Calculated properties

compound	space group	case	method	V/N [Å3/atom]	measured
CdS	R3m, No. 160	+2.25% equibiaxial strain in (0001)	MACE-MPA-0 (machine-learned potential)	27	unstrained CdS (F-43m): volume 24.81 Å³/atom (diffraction)
ordered Ta<sub>0.5</sub>Nb<sub>0.5</sub>OBr<sub>2</sub>I	Cm, No. 8	uniaxial strain ∥ [001]: +1.6%	r²SCAN+rVV10	28	-
Nb4Mo3Pt	Pmmm	-	MACE-MPA-0 (machine-learned potential)	17	-
RbLiMgSe<sub>2</sub>	I-4m2, No. 119	-	PET-OMAD-S (machine-learned potential)	26	-
InGa<sub>2</sub>Al<sub>3</sub>Sb<sub>6</sub>	P3m1, No. 156	at a pressure of 3 GPa	DFT (r2SCAN)	29	-
RuCuAl	P4/nmm, No. 129	-	SevenNet-0 (machine-learned potential)	13	-
Ba<sub>3</sub>Se<sub>2</sub>Te	P-3m1, No. 164	-	PET-OMat-S+D3(BJ) (machine-learned potential)	38	-
In3Al2N5	Imm2	-	PET-MAD-S 1.6+D3(BJ) (machine-learned potential)	13	-
Zn<sub>2</sub>HfO<sub>4</sub>	C2/m, No. 12	-	SevenNet-l3i5+D3(BJ) (machine-learned potential)	13	-
Mn2Co4In5Ga	I4/mmm	-	SevenNet-l3i5 (machine-learned potential)	16	-
AgSn<sub>2</sub>Bi<sub>3</sub>	Cc, No. 9	-	PET-OMat-S (machine-learned potential)	39	-
LaInN	P4/nmm	-	r²SCAN+rVV10	26	-
Na<sub>2</sub>SCl<sub>4</sub>IBr	I4, No. 79	-	DFT (PBEsol)	28	-
vacancy-ordered double perovskite Cs2TeBr6	Fm-3m	-	rSCAN	37	volume 35.71 Å³/atom (diffraction)
half-Heusler TaFeSb	F-43m	+1.6% biaxial strain in the (111) plane	DFT (PBEsol)	17	-
Ba<sub>2</sub>AlSi<sub>3</sub>	Imm2, No. 44	-	PET-OMat-S (machine-learned potential)	26	-